Simulation summary

[GW (G₀W₀@PBE)] orthorhombic NaOH, +3% biaxial strain parallel to (001): calculated band gap = 5.68 eV
[GGA-PBE] B2 AlNi, under 4 GPa pressure: calculated band gap = 0.00 eV [expt.: AlNi (CsCl structure, Pm-3m) at ambient pressure: band gap 0 eV (metallic, no gap)]
[mBJ] ZrO2 [P42/nmc], -4.5% biaxial strain in the (100) plane: hole mass (harmonic mean over directions) = 1.436 m_e
[PBE+D3(BJ)] MgK2H4 [#139], +3.6% biaxial strain parallel to (001): volume = 16.2 Å³ per atom [expt.: unstrained MgK2H4 (I4/mmm): volume 15.82 Å³/atom (diffraction)]
[WC] ZrHf3Ba4S12 [#2]: calculated smallest direct gap = 1.072 eV
[DFT-LDA] NiIrMn6N2 [#123]: volume = 9.8 Å³ per atom
[PET-OMat-S (machine-learned potential)] PdNi3GeSi3 [#6]: bulk modulus = 147 GPa
[PET-OMat-S (machine-learned potential)] B2 ZrCu, -0.5% [110] uniaxial strain: energy relative to the unstrained cell = 0.079 meV/atom, uniaxial stress, positive in tension = -0.311 GPa
[GGA-PBEsol] GeS [#187]: density = 4.595 g/cm³, mean distance to the nearest neighbour = 2.688 Å, lattice constant a = 3.532 Å, lattice constant c = 3.503 Å, mean distance from the Ge site to its 6 nearest neighbours = 2.688 Å [expt.: GeS (amorphous): density 3.31 g/cm³]
[GGA-PBEsol] HgNdMgNa [#216], -2% [001] uniaxial strain (remark: not the ground state): net magnetic moment = 1.03 μB per atom
[rev-vdW-DF2] HfTe2 [P-3m1]: density of states within about 0.2 eV of the Fermi level = 0.238 states/eV per atom, mean Fermi velocity = 4.117 10⁵ m/s
[PET-OMat-S (machine-learned potential)] CoAl [P-6m2]: volume = 12.3 Å³ per atom
[MACE-MPA-0 (machine-learned potential)] sphalerite (ZnS): energy relative to the R3m structure = -3.02 meV/atom
[GGA-PBE] CSi2O6 [#5]: transverse speed of sound in a polycrystal = 4.742 km/s, elastic Debye temperature = 706.0 K
[DFT-LDA] Ag2CuSn [Pm], +2.4% uniaxial strain along [010]: density of states within about 0.2 eV of the Fermi level = 0.288 states/eV per atom
[GGA-PBEsol] In6P5Sb [#8], +0.5% [100] uniaxial strain: energy relative to the unstrained cell = 0.116 meV/atom, uniaxial stress, positive in tension = 0.281 GPa
[r2SCAN meta-GGA] WSeTe, sheet (remark: doubtful: it includes the strain energy of another functional's geometry): formation energy = -0.34 eV per atom
[SCAN] SnZrSe4, atomically thin sheet, strained -1.5% along both in-plane axes: work function = 6.04 eV
[GGA-PBE] In3ScO6 [#164], -0.8% [11-20] uniaxial strain: lattice constant a = 3.549 Å, lattice constant c = 12.57 Å, density = 5.915 g/cm³, mean distance to the nearest neighbour = 2.141 Å, shortest distance from O to its first shell of neighbours = 2.043 Å, longest distance from O to its first shell of neighbours = 2.290 Å
[PET-OMat-S (machine-learned potential)] Mn2CrCo [Pmm2]: volume = 10.8 Å³ per atom
[PET-OMat-S (machine-learned potential)] Hf3Si3N8 [P-6]: lowest optical phonon at the zone centre (negative if imaginary) = -107.5 cm⁻¹
[DFT-LDA] Li6AsPO8 [P23]: calculated band gap = 4.59 eV
[revPBE] Al2NP [#160], -0.75% biaxial strain parallel to (0001): energy relative to the unstrained cell = 1.257 meV/atom, mean in-plane stress, positive in tension = -1.731 GPa
[PET-MAD-S 1.6 (machine-learned potential)] SnSiC2 [#115], +1.6% [100] uniaxial strain: energy relative to the unstrained cell = 3.267 meV/atom, uniaxial stress, positive in tension = 5.065 GPa